Calculated properties

SnVS2 (P63/mmc) was studied in r2SCAN, where its density equals 4.98 g/cm³, its energy above competing phases equals 92 meV/atom, its cohesive energy equals 4.29 eV/atom and its states at Fermi level equals 0.35 per eV per atom.
Experiment gives HgS (F-43m) a volume of 25.05 Å³/atom (diffraction). β-HgS was studied in HSE06+D3, where its volume equals 24.9 Å³/atom.
Within a calculation of effective masses (r²SCAN on HSE06's structure, without spin-orbit coupling), BaHfN2 (P4/nmm) is found to have a mean hole mass in r2SCAN of 0.79 mₑ, a density-of-states mass of the electrons of 1.04 mₑ, an electron mass in the lightest direction of 0.23 mₑ, an electron mass in the heaviest direction of 24.51 mₑ, an electrons' distance to the next band at their edge of 0.05 eV and a density-of-states mass of the holes of 3.02 mₑ.
Hg3In2Se6 (R3) was studied in r²SCAN+rVV10, where its mean electron effective mass equals 0.09 m_e.
When TaSeS (1T, P-3m1) is measured, the band gap is 0 eV (a metal, no gap). Within r2SCAN, TaSeS (P3m1) is found to have a theoretical band gap of 0.00 eV.
RbInP2Se6 (P312) was studied in HSE06, where its formation energy equals -0.53 eV/atom.
zinc-blende InSb (wavelength: 270, thickness: 10) was studied in r2SCAN, where its reflectance at 270 nm equals 53 %, its plasmonic quality −ε1/ε2 at 270 nm equals 0.50, its lightness L* equals 70, its redness a* equals 2, its yellowness b* equals 5 and its chroma C* equals 5.
Within LDA, Sn2NbS2 (R3m) is found to have a density of 6.23 g/cm³ and a states at Fermi level of 0.39 per eV per atom.
Tl2O (P63/mmc) was studied in DD-r²SCANH with spin-orbit coupling, where its excess of the least direct gap over the band gap by DD-r2SCANH equals 0.45 eV.
BaCd2Pb2 (I4/mmm) was studied in r²SCAN+rVV10, where its formation energy equals -0.42 eV/atom.
Within r²SCAN+D4, ZrO(SO4) (Cmcm) is found to have a formation energy of -2.44 eV/atom.
RbLiGeF6 (F-43m) was studied in HSE06, on the structure from r²SCAN, where its electronic permittivity in HSE06 equals 1.95.
Within r2SCAN, NaSr2Pt2 (Immm) is found to have a net magnetic moment of 0.00 μB/atom.
Ba2LuSbO6 (Fm-3m) was studied in r2SCAN, where its density-of-states mass of the electrons equals 0.37 mₑ, its electron mass in the lightest direction equals 0.38 mₑ, its electron mass in the heaviest direction equals 0.38 mₑ, its electrons' distance to the next band at their edge equals 0.97 eV, its density-of-states mass of the holes equals 9.02 mₑ and its hole mass in the lightest direction equals 2.73 mₑ.
Within r²SCAN+rVV10, K3BaBiTe (P-6m2) is found to have a density of 4.25 g/cm³ and a cohesive energy of 2.72 eV/atom.
NaVO3 (R3c) was studied in at 0 K, r²SCAN, where its largest clamped Pockels coefficient r equals 21.70 pm/V, its largest clamped n³r equals 234.2 pm/V and its clamped n³r over the permittivity along the field in the best direction equals 16.69 pm/V.